[PBE+U] KMnOF3 [Pbam, #55]: max. atomic spin moment m_s = 3.470 μB
[PET-MAD-S 1.6 (machine-learned potential)] LiPb2O6I [Fm-3m, #225], (111)-plane biaxial strain: +1.5%: volume = 13.1 Å³/atom
[DFT (PBEsol)] alpha-Ga2O3 [R-3c], at 15 GPa: volume = 9.2 Å³/atom; vs measured: Ga2O3 (C2/m) at ambient pressure: volume 10.44 Å³/atom (273 K, diffraction)
[DFT (PBE)] Mn2CoAgSb2 [R3m, #160], -2% uniaxial deformation along [11-20]: volume = 19.1 Å³/atom
[r2SCAN meta-GGA] Sc2In [P63/mmc, #194]: density of states N(E) averaged over approximately E_F ± 0.2 eV = 1.367 states/eV per atom
[r2SCAN meta-GGA] RuIn3 [P42/mnm, #136], +3% uniaxial deformation along [001]: unit-cell edge length a = 6.970 angstrom, unit cell dimension c = 7.526 angstrom, mass per unit volume = 8.094 g/cm3, average nearest-neighbor distance = 2.673 angstrom, smallest first-neighbour distance of indium = 2.632 angstrom, longest In bond length in the first coordination shell = 2.809 angstrom; vs measured: unstrained RuIn3 (P42/mnm): a = 7.003, c = 7.247 Å (diffraction)
[rSCAN] VSe2, sheet, biaxial strain ε_∥ = -1%: EA = 5.25 eV
[DFT (PBE)] CeNiSi2 [Cmcm, #63] (remark: doubtful): density of states N(E) averaged over approximately E_F ± 0.2 eV = 1.096 states/eV per atom
[HSE06 hybrid DFT] CrVTe4 [Imma], at 2 GPa: calculated electronic band gap = 0.00 eV
[r2SCAN meta-GGA] MgZr2As3Cl [P4/mmm, #123]: formation enthalpy = -1.14 eV/atom
[DFT (PBEsol)] HgO [F-43m, #216] (remark: without LO-TO splitting): maximum zone-center phonon frequency (no LO-TO splitting) = 191 1/cm
[PBE+D3(BJ)] Se [P3121, #152], (0001)-plane biaxial strain: +4.5%: volume = 26.1 Å³/atom; vs measured: unstrained Se (P3121): volume 27.26 Å³/atom (diffraction)
[DFT (PBE)] ScInGaAlS6 [R3, #146]: calculated electronic band gap = 1.59 eV
[MACE-MPA-0 (machine-learned potential)] fluorite IrO2 (remark: doubtful: the cell is unstable against strain in DFT): bulk modulus B = 312 GPa
[DFT (PBEsol)] wurtzite CdTe [P63mc] (remark: without LO-TO splitting): maximum zone-center phonon frequency (no LO-TO splitting) = 145 1/cm; vs measured: CdTe (F-43m): highest zone-centre phonon 141 cm⁻¹ (Raman scattering)
[DFT-LDA] CeTe3, sheet, biaxial strain ε_∥ = -1%: calculated electronic band gap = 0.00 eV
[DFT-LDA] HfNbCN [R3m, #160]: density of states N(E) averaged over approximately E_F ± 0.2 eV = 0.320 states/eV per atom, average electron speed at the Fermi level = 6.976 10⁵ m/s
[DFT (PBEsol)] 4H-SiC [P63mc, #186]: unit-cell edge length a = 3.080 angstrom, unit cell dimension c = 10.08 angstrom, mass per unit volume = 3.216 g/cm3, average nearest-neighbor distance = 1.886 angstrom, smallest first-neighbour distance of silicon = 1.884 angstrom, longest Si bond length in the first coordination shell = 1.896 angstrom; vs measured: a = 3.073, c = 10.053 Å (4H, 300 K, X-ray diffraction), density 3.2 g/cm³ (4H)
[DFT (PBEsol)] SnZrSe4, sheet: vacuum work function = 5.84 eV
[DFT-LDA] LiLa4CuO8 [Cmmm]: longest Cu bond length in the first coordination shell = 1.794 angstrom
[DFT (PBE)] ScNbVMo [Pm], +0.75% uniaxial strain along [100]: volume = 17.1 Å³/atom
[DFT (PBE)] V2RhB2 [Pnnm, #58]: max. atomic spin moment m_s = 0.000 μB
[rSCAN] Ba2ZrSnO6 [P4/mmm, #123], -0.5% uniaxial deformation along [100]: m_e* = 0.33 m_e
[r²SCAN+rVV10] La2BiAl3O9 [P-3m1, #164] (remark: doubtful: it includes the strain energy of another functional's geometry): formation enthalpy = -3.29 eV/atom
[r2SCAN meta-GGA] CrOsO6 [P4/mbm, #127], (001)-plane biaxial strain: -0.5%: density of states N(E) averaged over approximately E_F ± 0.4 eV = 0.416 states/eV per atom, E(ε) − E(0) = 0.766 meV/atom, mean biaxial stress (tension positive) = -1.521 GPa
[DFT (PBE)] SiGe [Cm, #8]: volume = 22.1 Å³/atom
[DFT (PBE)] CdHgSSe [R3m, #160], +0.8% uniaxial deformation along [0001]: calculated electronic band gap = 0.00 eV
[DFT (PBEsol)] Sr2HfTaO6 [P4/mmm, #123]: density of states N(E) averaged over approximately E_F ± 0.2 eV = 0.203 states/eV per atom
[r2SCAN meta-GGA] NaAgAs [P63/mmc, #194]: volume = 19.4 Å³/atom
[DFT (PBEsol)] MoSSe, sheet, +1% biaxial strain in its plane: EA = 4.14 eV
[r2SCAN meta-GGA] Mo2SeTe3 [P-6m2, #187], -3% biaxial strain parallel to (0001), zero out-of-plane strain: calculated direct band gap = 0.661 eV
[DFT-LDA] MgSiN2 [R3m, #160]: arithmetic mean of the Voigt and Reuss shear moduli = 86.44 GPa, VRH-averaged elastic modulus E = 221.4 GPa, elastic stiffness c11 = 329.1 GPa, elastic stiffness c12 = 111.4 GPa, elastic stiffness c13 = 65.85 GPa; vs measured: MgSiN2 (Pna21): shear modulus 113 GPa (powder), Young's modulus 281 GPa (powder)